Computed values

compound & space group & system & method & remark & result & observed \\
\hline
palladium germanide (PdGe$_{2}$) & Cmce & under uniaxial strain of +4.5% in the [001] direction & r²SCAN & - & volume per atom 17.6 Å³ per atom & - \\
cadmium tin sulfide (Cd$_{2}$SnS$_{3}$) & Immm & - & SCAN & - & D(E) averaged from about 0.2 eV below to about 0.2 eV above E$_{F}$ 0.092 states/eV per atom & - \\
cobalt magnesium aluminum silicide (Co$_{6}$Mg$_{3}$Al$_{2}$Si) & Immm & at 1.5 GPa & HSEsol & - & theoretical band-gap energy 0.00 eV & - \\
Sn$_{2}$Cd$_{2}$S$_{3}$Te & Cm & - & LDA & doubtful: it includes the strain energy of another functional's geometry & enthalpy of formation -0.56 eV per atom & - \\
Zr$_{8}$C$_{4}$O & P-4m2 & - & SCAN & doubtful: it includes the strain energy of another functional's geometry & enthalpy of formation -1.12 eV per atom & - \\
C$_{18}$Br$_{6}$ & Fdd2 & at 4.5 GPa & r2SCAN+D3(BJ)-ATM & - & volume per atom 15.9 Å³ per atom & C18Br6 (Fdd2) at ambient pressure: volume 19.28 Å³/atom (150 K, diffraction) \\
Y$_{6}$FeBi$_{2}$ intermetallic & P-62m & - & PBEsol+DMFT & - & maximum dynamically screened moment of a d shell in the paramagnetic state 0.495 Bohr magnetons; maximum short-time (τ = 0) d-shell moment 1.933 Bohr magnetons; quasiparticle mass enhancement 1.124 & - \\
Ga5Sb2AsSe3 & Pmm2 & - & PET-OMAD-S (machine-learned potential) & - & enthalpy of formation -0.32 eV per atom & - \\
zinc tin lead arsenide (Zn$_{2}$SnPbAs$_{4}$) & Ama2 & - & SevenNet-0 (machine-learned potential) & - & volume per atom 27.3 Å³ per atom & - \\
Mg$_{2}$CdY$_{3}$Cu$_{3}$ intermetallic & Amm2 & ε$_{biax}$ = -1.5% in the (001) plane & PET-OMAD-S (machine-learned potential) & - & volume per atom 20.2 Å³ per atom & - \\
orthorhombic chromium monoboride & - & +1.5% [001]/[010] shear strain & MS-PBEl & - & D(E) averaged from about 0.2 eV below to about 0.2 eV above E$_{F}$ 0.596 states/eV per atom; average v$_{F}$ 3.613 10⁵ m/s; strain-induced change in total energy 1.330 meV/atom; shearing stress (τ) 3.445 GPa & - \\
vanadium copper germanide (VCu$_{2}$Ge) & I4/mmm & under uniaxial strain of -1% in the [110] direction & PBEsol+DMFT & - & maximum dynamically screened moment of a d shell in the paramagnetic state 1.119 Bohr magnetons; maximum short-time (τ = 0) d-shell moment 2.196 Bohr magnetons; quasiparticle mass enhancement 1.988 & - \\
ordered Sc$_{0.75}$In$_{0.25}$N & C2/c & ε$_{biax}$ = +3% in the (001) plane & r²SCAN & - & theoretical E$_{g}$ (direct) 1.325 eV & - \\
monochlorosilane & Cmc2$_{1}$ & - & r2SCAN+D3(BJ) & doubtful & m$_{h}$* (harmonic average over directions) 1.593 m0 & - \\
arsenic(III) oxide & R3m & - & DSH & - & theoretical band-gap energy 6.17 eV & As2O3 (monoclinic, P21/c): band gap 4.0 eV \\
gallium aluminum antimonide (GaAl$_{2}$Sb$_{3}$) & P3m1 & P3m1 ordering, 33% unlike pairs & LDA & doubtful: it includes the strain energy of another functional's geometry & total-energy difference E − E(ordered P63mc) -0.180 meV/atom & - \\
Zr$_{3}$MnO$_{4}$F$_{6}$ & Fm-3m & - & PBE+U & - & volume per atom 11.4 Å³ per atom & - \\
Al2Ga2Sb3As & P3m1 & - & CAM-B3LYP & - & strong optical absorption onset E$_{onset}$ at 10 μm⁻¹ 4.542 eV; power reflection coefficient at 589 nm 22.52 %; refractive index at 589 nm 2.806; optical extinction coefficient at a wavelength of 589 nm 0.000; refractive index at 193 nm 3.748; optical extinction coefficient at a wavelength of 193 nm 3.030 & - \\
FeMnPt3Ni & P4mm & at 6 GPa & PBEsol & not the ground state & total magnetic moment per atom 0.98 μ_B/atom & - \\
titanium tungsten oxide (Ti$_{3}$WO$_{8}$) & Immm & - & HSE06 & - & D(E) averaged from about 0.4 eV below to about 0.4 eV above E$_{F}$ 0.123 states/eV per atom; spin polarisation near the Fermi level 94.54 %; largest atomic spin magnetic moment 0.798 Bohr magnetons & - \\
MnCo2Sn & Fm-3m & - & PBEsol & - & volume per atom 12.8 Å³ per atom & volume 13.57 Å³/atom (diffraction) \\
CeNiMg intermetallic & P-62m & - & SevenNet-l3i5 (machine-learned potential) & - & bulk modulus K 62 GPa & - \\
Ti$_{3}$IrPdIn$_{3}$ intermetallic & P-6 & - & SevenNet-l3i5 (machine-learned potential) & - & volume per atom 18.5 Å³ per atom & - \\
C7H5NO5 & P-1 & +1.5% biaxial strain in the (001) plane, other dimensions held & HSE06+D3 & - & theoretical band-gap energy 3.69 eV & - \\
TaCu intermetallic & P4/mmm & - & PBEsol & - & D(E) averaged from about 0.2 eV below to about 0.2 eV above E$_{F}$ 0.858 states/eV per atom; energy per atom referenced to the CsCl-type structure -66.95 meV/atom & - \\
Ti3RuCoCu & I4/mmm & +1.5% biaxial strain in the (001) plane, other dimensions held & r²SCAN & - & avg. NN distance r$_{NN}$ 2.649 angstrom; shortest Cu–neighbor distance in the first coordination shell 2.679 angstrom; maximum first-shell bond length around copper 3.086 angstrom & - \\
potassium tantalum selenide (KTaSe$_{2}$) & P6$_{3}$/mmc & - & r²SCAN & - & Θ$_{D}$ (elastic) 292.5 K & - \\
LuV$_{2}$ intermetallic & P6/mmm & - & PBEsol & - & volume per atom 17.2 Å³ per atom & - \\
NiPd3InBi & P3m1 & - & PBEsol & - & volume per atom 16.5 Å³ per atom & - \\
AgCdHgBSe4 & I-4, No. 82 & uniaxial strain ε = +2% along [100] & GW (G0W0 from r2SCAN) & - & theoretical E$_{g}$ (direct) 0.728 eV & - \\
RaLi$_{2}$GeSe$_{4}$ & I-42m & - & PET-MAD-S 1.6 (machine-learned potential) & - & stiffness matrix element C44 17.33 GPa; isotropic Poisson ratio (VRH) 0.328; polycrystalline longitudinal elastic wave velocity v$_{l}$ 3.569 km s⁻¹; speed of sound (shear waves, polycrystal) 1.805 km s⁻¹; Θ$_{D}$ (elastic) 199.8 K & - \\
ZnNa$_{2}$SiTe$_{4}$ & I-4 & - & HSE06 & - & average electron effective mass 1.35 m0 & - \\